Calculated properties

4H-ZnS (P63mc), at 2.5 GPa
functional: evGW@r2SCAN
theoretical bandgap: 4.20 eV
lab value: ZnS (4H, P63mc) at ambient pressure: band gap = 3.85 eV

HfW2S6 (P-31m)
functional: optPBE-vdW
theoretical bandgap: 0.00 eV

IrRh (P4/mmm)
functional: LDA
theoretical bandgap: 0.00 eV

Al₅N₄Sb (R3m)
functional: PBEsol
theoretical bandgap: 0.00 eV

Ga₅N₄Sb (Imm2)
functional: HSE06
theoretical bandgap: 0.00 eV

H₃S₂ (P1), at 1.5 GPa
functional: r2SCAN50
theoretical bandgap: 7.68 eV

Rb2Zn2AsSb (P-6m2)
functional: WC
theoretical bandgap: 0.00 eV

Rb2Pt (Fm-3m), on the lattice of K2Pt
functional: PBE0
theoretical bandgap: 2.98 eV

BaCa3CdTe5 (Cm), on the lattice of BaSrCa3Te5
functional: HSE06
theoretical bandgap: 2.16 eV

Co₂NbRu (P4/mmm)
functional: BEEF-vdW
theoretical bandgap: 0.00 eV

Cu₄ScZn (F4̄3m)
functional: r2SCAN+rVV10
theoretical bandgap: 0.00 eV

CdHgPb₂S₃Se (Pm)
functional: PBEsol
theoretical bandgap: 1.05 eV

B1 zirconium nitride, +2.25% shear strain between [001] and [110]
functional: HSE06
theoretical bandgap: 0.00 eV
lab value: unstrained ZrN (Fm-3m): band gap = 0 eV (a metal, no gap)

HgSTe₃Zn₃ (P3m1), +0.8% biaxial strain in the (10-10) plane
functional: r2SCAN
remark: doubtful: the gap is so narrow that the bands may be crossed or inverted
theoretical bandgap: 0.03 eV

Al₃As₃GaSb (P3m1)
functional: B1WC
theoretical bandgap: 0.98 eV

calcium carbide (P4₂/mnm)
functional: HSE06
theoretical bandgap: 3.10 eV